CsMnGa2(PO4)3·2H2O (C2/c): calculated and measured properties

Volume. Measurements give 11.82 Å³/atom (296 K, diffraction). Calculations give 11.82 Å³/atom with r2SCAN+U.